At the HSE06 level, Ge3Pd4Si (Pmm2, No. 25) (remark: doubtful) shows a density of states within about 0.2 eV of the Fermi level of 0.342 states/eV per atom. According to r²SCAN+rVV10, stannite-type copper manganese tin sulfide has a volume of 20.1 Å³/atom. At the LDA level, Cd3STe3Zn (P3m1, No. 156) shows a lowest optical phonon at the zone centre (negative if imaginary) of 23.01 cm⁻¹. According to GW (G₀W₀@r²SCAN), F2Se2Sr2Zn (P-4m2, No. 115) has a calculated smallest direct gap of 3.786 eV. At the PET-MAD-S 1.6 (machine-learned potential) level, AgBHg2Se4 (Pmn21, No. 31) shows a highest zone-centre vibration of the computed cell of 534.5 cm⁻¹. According to r2SCAN, PbZrF6 (Fm-3m) (remark: without LO-TO splitting) has a top optical phonon of 616 cm-1. According to r2SCAN, MoNb (Cmmm, No. 65) has a volume of 16.7 Å³/atom. At the rev-vdW-DF2 level, In2SnBi2 (C2/m) shows a volume of 31.0 Å³/atom. According to PBEsol, Y3Zn (P4/mmm, No. 123) has a density of states within about 0.4 eV of the Fermi level of 1.235 states/eV per atom. According to PET-MAD-S 1.6 (machine-learned potential), Cu2SnZr (Fm-3m, No. 225) has an energy of formation of -0.20 eV/atom. According to HSE06, Hf2MnRh (P4/mmm, No. 123) has an energy of formation of -0.37 eV/atom. At the r2SCAN level, NiRuW2 (Pmm2, No. 25) shows a lattice constant a of 2.753 Å, a lattice constant b of 4.336 Å, a lattice constant c of 4.680 Å, a density of 15.68 g/cm³, a mean distance to the nearest neighbour of 2.654 Å and a shortest distance from W to its first shell of neighbours of 2.646 Å. At the r2SCAN level, CdScZnZr (P4mm, No. 99) shows a resistivity times mean free path, ρλ (in the basal plane) of 16.82 10⁻¹⁶ Ω m² and a resistivity times mean free path, ρλ (along c) of 22.18 10⁻¹⁶ Ω m². Experiment gives unstrained BN (hexagonal, AA' stacking, P63/mmc) a highest zone-centre phonon of 1367 cm⁻¹ (infrared spectroscopy). At the vdW-DF3-opt2 level, h-BN (P63/mmc) (+4.5% shear strain between [1-100] and [0001]) (remark: doubtful: the differences between the cells may be largely numerical noise or rounding; without LO-TO splitting) shows a top optical phonon of 1348 cm-1. At the PBEsol level, Al2Ga2P3Sb (R3m, No. 160) shows a shear modulus (Hill average) of 39.42 GPa, a Young's modulus (Hill average) of 100.1 GPa, an elastic constant C11 of 127.3 GPa, an elastic constant C12 of 45.64 GPa, an elastic constant C13 of 38.77 GPa and an elastic constant C33 of 150.2 GPa. According to PBEsol, FrNbSSe3Tl2 (Cm, No. 8) has an energy of formation of -0.73 eV/atom. At the LDA level, LaPt4Zn (Cmmm, No. 65) shows a volume of 17.6 Å³/atom. At the MGGAC level, Pd2ZnZr3 (P4mm, No. 99) shows a density of states within about 0.2 eV of the Fermi level of 0.779 states/eV per atom. At the PET-OMAD-S+D3(BJ) (machine-learned potential) level, Hf2S5SeTi (Cm, No. 8) (uniaxially strained by +4.5% along [100]) shows a lowest optical phonon at the zone centre (negative if imaginary) of 57.16 cm⁻¹. At the vdW-DF2 level, As3BGa3N (Amm2, No. 38) shows a calculated band gap of 0.00 eV. Measurements on unstrained MgSe (zinc blende, F-43m) find a band gap of 4.05 eV (300 K). According to PBEsol, wurtzite magnesium selenide (biaxially strained by -1% in the (0001) plane) has a calculated smallest direct gap of 2.607 eV. According to r2SCAN, Cs2Li2SeTe (P4mm, No. 99) has an energy of formation of -1.32 eV/atom. At the r²SCAN+D3(BJ)+SOC level, BeGe2N4Zn (I-4, No. 82) shows an energy of formation of -0.56 eV/atom. At the HSE06 level, NaS2Sc (R-3m, No. 166) shows a calculated band gap of 2.74 eV. Experiment gives BAs (zinc blende, F-43m) at ambient pressure a highest zone-centre phonon of 698 cm⁻¹ (single crystal, 294 K, Raman spectroscopy). According to PBEsol, cubic boron arsenide (pressure: 12 GPa) (remark: without LO-TO splitting) has a top optical phonon of 743 cm-1. Experimentally, Si0.75Ge0.25 (alloy, amorphous) has a thermal conductivity of 0.76 W/(m K) (298 K, cross-plane, sputtered film). According to r2SCAN, GeSi3 (P-4m2, No. 115) (biaxially strained by -0.75% in the (001) plane) has a lowest optical phonon at the zone centre (negative if imaginary) of 129.0 cm⁻¹ and a lattice thermal conductivity across the c axis at 300 K of 95.24 W/(m K). At the r²SCAN+rVV10 level, BrFSn (C2/m, No. 12) (pressure: 8 GPa) shows a lowest optical phonon at the zone centre (negative if imaginary) of 17.99 cm⁻¹. At the HSE06+BSE level, O4SnZr (I-4m2, No. 119) shows a binding energy of the lowest direct exciton of 0.551 eV, an energy of the lowest bright exciton of 4.720 eV and a refractive index at 589 nm with excitons of 2.025. At the N12 level, F6LiRb2Sc (Fm-3m, No. 225) (lattice parameters set to Rb2LiGaF6 values) (remark: without LO-TO splitting) shows a top optical phonon of 520 cm-1. At the PBEsol level, orthorhombic iridium monosilicide shows a bulk modulus of 236 GPa. According to r²SCAN+D3(BJ), Bi4S3Te3 (Pmn21, No. 31) (applied [010]–[100] shear of +1.5%) (remark: without LO-TO splitting) has a top optical phonon of 279 cm-1. At the rMS-RPBEl level, AlAsIn3N3 (P3m1, No. 156) shows a volume of 17.6 Å³/atom.